Q: What does PET-OMat-S (machine-learned potential) give for SnTa2Se4 in C2/m?
A: The lowest optical phonon at the zone centre (negative if imaginary) is 49.41 cm⁻¹.

Q: What does HSE06 give for the potassium cadmium tin iodide K₂CdSnI₆ in R3 ((0001) in-plane biaxial strain of -2%)?
A: The calculated band gap is 1.84 eV.

Experimentally, unstrained PtMn (P4/mmm) has a band gap of 0 eV (metallic, no gap).
Task: estimate the MS-PBEl result for CuAu-I-type PtMn ((100)-plane biaxial strain: +3%, cell clamped out of plane).
Answer: calculated band gap 0.00 eV

Task: estimate the MS-B86bl result for CaAu2Sn7 in I4/mmm.
Answer: calculated band gap 0.00 eV